GaHf2Si (100) (Pmn2_1) (5.6 Å film) was studied in PBEsol, where its calculated bandgap energy equals 0.0 eV.
zinc-blende cadmium telluride (110) (9.2 Å film) was studied in HSE06@PBE, where its calculated bandgap energy equals 2.2 eV. As measured, bulk CdTe (F-43m) has a band gap of 1.45 eV (bulk).
Within WC, Al3Rh (110) (P4/mmm) (10.1 Å film) is found to have a calculated bandgap energy of 0.0 eV.
Within r2SCAN, GaBSb2 (11-20) (R3m) (6.0 Å film) (remark: doubtful: so small a gap may close between the k-points) is found to have a calculated bandgap energy of 0.1 eV.
An ultrathin sheet of 1T-tin diselenide (5 layers) was studied in PBE0@PBE, where its calculated bandgap energy equals 1.8 eV. In the lab, SnSe2 (P-3m1) shows a band gap of 1.0 eV (n-type).
Within PBE0@PBE, Hf5GeN8 (R-3m) is found to have a calculated bandgap energy of 2.4 eV.
Within PBE+D3, an ultrathin sheet of cadmium chloride (R-3m) (5 layers) is found to have a calculated bandgap energy of 3.6 eV. When bulk CdCl2 (R-3m) is measured, the band gap is 6.4 eV (single crystal, near-normal-incidence reflectance).
Within PBE+D3(BJ), a sheet of Bi5SbSeTe8 (Cm) (1 layer) is found to have a calculated bandgap energy of 0.8 eV.
Within optB88-vdW, HfTiSi4 (Amm2) is found to have a calculated bandgap energy of 0.0 eV.
Within HSE06@PBE, Cs2PdHgICl5 (I4mm) is found to have a calculated bandgap energy of 2.3 eV.
An ultrathin sheet of Ga2TeSe (R3m) (3 layers) was studied in rev-vdW-DF2, where its calculated bandgap energy equals 0.5 eV. In experiments on GaTe0.5Se0.5 (alloy, monoclinic, C2/m), the band gap is 1.8 eV (nanostructure, photoluminescence).
Within WC, a (010)-cut slab of WHfO4 (about 10 Å thick ({110} on the underlying tetragonal axes), with S for the outermost O) is found to have a calculated bandgap energy of 0.0 eV.
Within PBEsol, the (11-20) surface of CdZnSSe (P3m1) (8.2 Å film) is found to have a calculated bandgap energy of 1.7 eV. Experiment gives Cd0.5Zn0.5S0.5Se0.5 (wurtzite, P63mc) a band gap of 2.43 eV (film, 300 K, optical transmission).
Sn3Si2GeO12 (P1) was studied in WC, where its calculated bandgap energy equals 2.4 eV.
Within TPSS, Cr2HfZr3N6 (P-62m) is found to have a calculated bandgap energy of 0.0 eV.
Within PBE, MgInAlO4 (R3m) is found to have a calculated bandgap energy of 2.6 eV.